1. Mg2Pb2P3As [C2]: HSE06 formation energy -0.19 eV/atom
2. C3H3IN2O3 [P21/m], at 4.5 GPa: HSE06+D3(BJ) computed smallest direct gap 3.315 eV
3. CaPbTe2 [P4/mmm]: SG4 formation energy -0.97 eV/atom
4. C3H6N8 [P-1], under an applied pressure of 0.5 GPa: rVV10 volume 8.3 Å³/atom; vs observed: C3H6N8 (P-1) at ambient pressure: volume 8.57 Å³/atom (150 K, diffraction)
5. potassium tetrahydridozincate (K2ZnH4) [I4/mmm]: PBEsol bulk modulus 25 GPa
6. Mo2S2Se2Te2W [P3m1], P3m1-type order, 4% pairs of dissimilar atoms: HSE06 (remark: doubtful: it includes the strain energy of another functional's geometry) energy relative to the P3m1 order with 0% unlike pairs -2.066 meV/atom
7. BaMoSe3 [Pm-3m]: r2SCAN formation energy -1.02 eV/atom
8. BLiN2Zn [I-4m2]: AM05+U bulk modulus 98 GPa
9. cesium copper tribromide (CsCuBr3) [I4/mmm], under uniaxial strain of +2.4% in the [001] direction: HSE06 lattice constant a 7.582 Å, lattice constant c 11.72 Å, density 4.298 g/cm³, mean distance to the nearest neighbour 2.632 Å, shortest distance from Br to its first shell of neighbours 2.295 Å, longest distance from Br to its first shell of neighbours 2.350 Å
10. rock-salt HgSe [Fm-3m], at 4.5 GPa: PBEsol density of states within about 0.2 eV of the Fermi level 0.466 states/eV per atom, mean Fermi velocity 7.359 10⁵ m/s
11. InLa6Sn2 [P-62m]: PET-OMat-S (machine-learned potential) (remark: without LO-TO splitting) highest zone-center phonon frequency 135 cm-1
12. zinc aluminate spinel, under uniaxial strain of +0.5% in the [110] direction: PBEsol (remark: doubtful) hole mass (harmonic mean over directions) 0.881 m_e